1. C2H6N10O2 in P-1: r2SCAN+D3(BJ) formation energy 0.0 eV per atom; vs experiment: formation enthalpy 425.7 kJ/mol (oxygen bomb combustion calorimetry)
2. RbF5 in I41/amd: optB88-vdW electron effective mass 0.40 electron masses